| Formula | Symmetry | Case | expt. | Theory | Remark | Result |
|---|---|---|---|---|---|---|
| MgCu4Sn-type Ni<sub>4</sub>GdMg | - | - | - | LAK | - | spin polarization ratio near the Fermi energy -36.59 %; maximum local spin moment 6.715 μB |
| Cr<sub>4</sub>MgS<sub>8</sub> | R3m, No. 160 | +3% uniaxial strain along [11-20] | - | LDA | - | spin polarization ratio near the Fermi energy 88.12 %; maximum local spin moment 3.068 μB |
| MoLa<sub>2</sub>N<sub>2</sub>O<sub>2</sub> | P-6m2, No. 187 | - | - | PBEsol | doubtful | spin polarization ratio near the Fermi energy -18.90 %; maximum local spin moment 0.803 μB |
| Bi<sub>4</sub>Mn<sub>2</sub>CaSr | P4mm, No. 99 | - | - | LAK | not the ground state | spin polarization ratio near the Fermi energy -22.84 %; maximum local spin moment 4.208 μB |
| RuZrSr<sub>2</sub>O<sub>6</sub> | P4/mmm, No. 123 | - | - | PBE | - | spin polarization ratio near the Fermi energy -59.09 % |
| Ni<sub>3</sub>Co<sub>3</sub>Fe<sub>2</sub> | P-4m2, No. 115 | - | - | LDA | - | spin polarization ratio near the Fermi energy -29.83 %; maximum local spin moment 2.567 μB |
| MoY<sub>2</sub>N<sub>2</sub>O<sub>2</sub> | P-6m2, No. 187 | at 2.5 GPa | - | r2SCAN | doubtful | spin polarization ratio near the Fermi energy -29.90 % |
| L12 Ni3Fe | Pm-3m | +0.5% uniaxial strain along [001] | unstrained Ni3Fe (Pm-3m): ordered moment 2.97 μB (for Fe, neutron diffraction) | LDA | - | spin polarization ratio near the Fermi energy -61.97 %; maximum local spin moment 2.708 μB; total energy per atom referenced to zero strain 0.155 meV atom⁻¹; uniaxial stress σ (positive in tension) 1.051 GPa |
| FeCo | Fd-3m, No. 227 | - | Fe0.5Co0.5 (alloy): ordered moment 2.9 μB (for Fe, neutron diffraction) | PBE | - | spin polarization ratio near the Fermi energy -6.03 %; maximum local spin moment 2.086 μB |
| Sr2CrPbO6 | Fm-3m | - | - | LDA+U | doubtful: the smearing may have much effect on the result | spin polarization ratio near the Fermi energy 83.59 % |
| VTiO<sub>4</sub> | Pc, No. 7 | -3% biaxial strain in the (010) plane | - | PW91 | doubtful: the average over energy may be far from the value at the Fermi level itself, and can even change the other way | spin polarization ratio near the Fermi energy 88.02 % |
| NaVO2 | R-3m | - | - | PBEsol | not the ground state; doubtful: the average over energy may be far from the value at the Fermi level itself, and can even change the other way | spin polarization ratio near the Fermi energy 93.40 % |